1. tetragonal calcium mercury germanide (CaHgGe) (P4/nmm): PBEsol reflectance at 589 nm 66.25 %, imaginary part of the refractive index at 589 nm 4.670, refractive index n (λ = 193 nm) 1.046, imaginary part of the refractive index at 193 nm 1.792
2. rhombohedral SrAsH (R3m), -1.5% biaxial strain in the (0001) plane: HSE06 perpendicular strain ε_⊥ along the (0001) normal 1.136 %
3. monoclinic Al2NiAg3 intermetallic (C2/m): PBEsol density of electronic states g(E) within roughly 0.2 eV on either side of the Fermi level 0.331 states/eV per atom
4. triclinic C4N5Te3 (P-1), at 4.5 GPa: rVV10 density of electronic states g(E) within roughly 0.4 eV on either side of the Fermi level 0.208 states/eV per atom
5. monoclinic hafnium tungsten oxide (HfWO5) (Cm), on the lattice of TiWO5: HSE06 calculated band-gap energy 1.9 eV
6. rhombohedral rubidium lanthanum oxide (RbLaO2) (R-3m): WC reciprocal of the direction-averaged inverse hole effective mass 1.254 m₀
7. monoclinic Ag2HgSiSe2Te2 (Cm), Cm order with 50% unlike pairs: PET-MAD-S 1.6 (machine-learned potential) E_f -0.2 eV per atom
8. Mg2Zn3STe4 (R3m): optPBE-vdW reciprocal of the direction-averaged inverse hole effective mass 0.277 m₀
9. C2P2O6S2 (C2/c), at 6 GPa: r2SCAN+D3(BJ) cell volume per atom 12 Å³/atom
10. orthorhombic gold indium antimonide (Au3InSb2) (Cmcm): HSE06 calculated band-gap energy 0.0 eV
11. orthorhombic CO2 (Pbcn): rVV10 (remark: without LO-TO splitting) ω_max(Γ) 2305 cm⁻¹ [measured: CO2 (alpha-CO2 (cubic), Pa-3): highest zone-centre phonon = 2344 cm⁻¹ (film, 65 K, infrared transmission spectroscopy)]
12. orthorhombic TaCrNi6 intermetallic (Pmm2): r2SCAN cell volume per atom 11 Å³/atom
13. tetragonal cesium magnesium cadmium arsenide (CsMg2Cd2As3) (P4mm): PBEsol aggregate compressional wave velocity V_P 3.303 km/s, polycrystalline transverse sound velocity 1.916 km/s, Debye characteristic temperature from elastic data 212.2 K
14. hexagonal niobium molybdenum carbide (NbMoC2) (P-62m): PET-OMat-S (machine-learned potential) E_f -0.2 eV per atom
15. Fe5Ge (Cmmm): PBEsol (remark: doubtful: it relaxed to a cell whose proportions differ from the given one's by over 8%) calculated band-gap energy 0.0 eV
16. monoclinic MnAu6Cd intermetallic (C2/m): PBEsol density 16.59 g/cm^3, average nearest-neighbour interatomic distance 2.838 Å, lattice parameter along the a axis 9.157 Å, lattice parameter b 4.035 Å, c-axis length 8.156 Å, angle β between the conventional lattice vectors a and c 116.3 deg